Computed values

ZrRuNiSi2 (I-4m2) by DFT (PBE) -> DOS within ~0.4 eV of E_F 0.505 states/eV per atom
ZrSi2 (Fddd) by DFT (PBEsol) (remark: doubtful: it includes the strain energy of another functional's geometry) -> enthalpy of formation -0.67 eV atom⁻¹; vs experiment: ZrSi2 (Cmcm): formation enthalpy -159 kJ/mol (298 K)
4H-SiC (P63mc), (10-10) surface, 5.4 Å film, hydrogen-capped by DFT (PBE) -> ionization potential (IP) 5.10 eV
Ti2ScLuO7 (C2), vanadium dopant on a titanium site, 25% V doping by TPSS -> total magnetic moment per cell 1 Bohr magnetons, maximum spin magnetic moment on a single atom 0.872 Bohr magnetons
Ga2InSb3 (I-4m2), (100)-oriented surface, slab thickness = 6.6 Å by PET-MAD-S 1.6 (machine-learned potential) -> γ_surf 0.54 J m-2
ordered LiInSe0.5S1.5 (C2), phosphorus dopant on a sulfur site (PS) (site 2 of 2), 16.7% P doping by HSE06 hybrid DFT -> computed electronic gap between occupied and empty levels 1.145 eV, total magnetic moment per cell 1 Bohr magnetons, maximum spin magnetic moment on a single atom 0.362 Bohr magnetons
Ge7Si3 (Cm), neutral Ge vacancy (site 6 of 7), 30-atom cell, Si-rich by SevenNet-l3i5 (machine-learned potential) -> defect formation energy 2.01 eV
RuCuAl4 (P4/nmm), (100) surface, 6.2 Å film by WC -> DOS within ~0.2 eV of E_F 0.497 states/eV per atom
tetragonal SrSnO3 (I4/mcm) by rigid-ion Morse (force field) -> V/N 13.4 Å^3/atom; vs experiment: SrSnO3 (Pnma): volume 13.13 Å³/atom (diffraction)
SnPbI6 (R3), 2D slab, 1-layer slab by r2SCAN+D3(BJ) -> ionization potential (IP) 6.45 eV
PdPt3Mo2 (Pmm2), (110)-oriented surface, slab thickness = 9.0 Å by DFT (PBEsol) -> mean NN distance 2.628 Å, extent of the slab's atomic coordinates along the surface normal 6.849 Å, shortest interatomic distance d_min 2.501 Å
HfTi2CN2 (Imm2), lead dopant on a titanium site (PbTi) (site 2 of 2), 1 out of 10 by r2SCAN meta-GGA -> ΔE_sub 8.33 eV